Simulation summary

1. GeSb2Se4 (R-3m): rVV10 shear modulus (Hill average) 25.65 GPa, Young's modulus (Hill average) 63.80 GPa, elastic constant C11 90.37 GPa, elastic constant C12 24.65 GPa, elastic constant C13 25.81 GPa, elastic constant C33 51.79 GPa
2. Pb6S5Se (C2/m): GGA-PBEsol shear modulus (Hill average) 32.28 GPa, Young's modulus (Hill average) 81.85 GPa, Poisson's ratio (Hill average) 0.268, longitudinal speed of sound in a polycrystal 3.603 km/s, transverse speed of sound in a polycrystal 2.029 km/s
3. Li3ScAs2 (P-3m1): HSE shear modulus (Hill average) 51.00 GPa, Young's modulus (Hill average) 120.2 GPa, elastic constant C11 138.2 GPa, elastic constant C12 32.67 GPa, elastic constant C13 24.01 GPa, elastic constant C33 123.7 GPa
4. Ti4AuAg (P4/mmm): MACE-MPA-0 (machine-learned potential) shear modulus (Hill average) 45.98 GPa, Young's modulus (Hill average) 123.2 GPa, elastic constant C11 204.0 GPa, elastic constant C12 67.32 GPa, elastic constant C13 113.8 GPa, elastic constant C33 151.7 GPa
5. CdZn4S4Se (I-4m2): SevenNet-0 (machine-learned potential) shear modulus (Hill average) 24.89 GPa, Young's modulus (Hill average) 66.16 GPa, elastic constant C11 104.2 GPa, elastic constant C12 34.54 GPa, elastic constant C13 54.38 GPa, elastic constant C33 86.79 GPa
6. Cu3AuAg (C2/c): EAM (force field) shear modulus (Hill average) 24.26 GPa, Young's modulus (Hill average) 68.19 GPa, highest zone-centre vibration of the computed cell 210.1 cm⁻¹, energy of mixing from Au4Ag and Cu4Ag in the Immm structure -64.64 meV/atom, Poisson's ratio (Hill average) 0.405, longitudinal speed of sound in a polycrystal 3.629 km/s
7. Lu2PdAg (P4/mmm): PET-OMat-S (machine-learned potential) shear modulus (Hill average) 32.78 GPa, Young's modulus (Hill average) 86.62 GPa, elastic constant C11 120.3 GPa, elastic constant C12 61.73 GPa, elastic constant C13 62.01 GPa, elastic constant C33 114.2 GPa
8. tin dioxide (SnO2) (Fddd): PET-OMAD-S (machine-learned potential) shear modulus (Hill average) 44.68 GPa, Young's modulus (Hill average) 122.0 GPa, highest zone-centre vibration of the computed cell 719.3 cm⁻¹, Poisson's ratio (Hill average) 0.365, longitudinal speed of sound in a polycrystal 5.888 km/s, transverse speed of sound in a polycrystal 2.711 km/s; vs experimental value: SnO2 (P42/mnm): shear modulus = 98 GPa (polycrystal, ultrasonic), Young's modulus = 263 GPa (298 K), Poisson's ratio = 0.29 (single crystal, Voigt-Reuss-Hill average of ultrasonic elastic constants); SnO2 (rutile, P42/mnm): longitudinal speed of sound = 7.14 km/s (polycrystal), transverse speed of sound = 3.84 km/s
9. CsZn4P2As (P4/mmm): GGA-PBEsol shear modulus (Hill average) 25.53 GPa, Young's modulus (Hill average) 63.46 GPa, elastic constant C11 103.8 GPa, elastic constant C12 15.50 GPa, elastic constant C13 21.33 GPa, elastic constant C33 57.18 GPa
10. CaSiTeO6 (P312): optPBE-vdW shear modulus (Hill average) 65.33 GPa, Young's modulus (Hill average) 165.6 GPa, elastic constant C11 288.2 GPa, elastic constant C12 114.4 GPa, elastic constant C13 54.31 GPa
11. Y2PdSn3 (Cm): MACE-MPA-0 (machine-learned potential) shear modulus (Hill average) 25.99 GPa, Young's modulus (Hill average) 69.03 GPa, Poisson's ratio (Hill average) 0.328, longitudinal speed of sound in a polycrystal 3.758 km/s, transverse speed of sound in a polycrystal 1.901 km/s, elastic Debye temperature 218.0 K
12. CeLiGe (P63/mmc): PET-OMat-S (machine-learned potential) shear modulus (Hill average) 39.06 GPa, Young's modulus (Hill average) 91.49 GPa, Poisson's ratio (Hill average) 0.171, longitudinal speed of sound in a polycrystal 4.205 km/s, transverse speed of sound in a polycrystal 2.648 km/s, elastic Debye temperature 310.5 K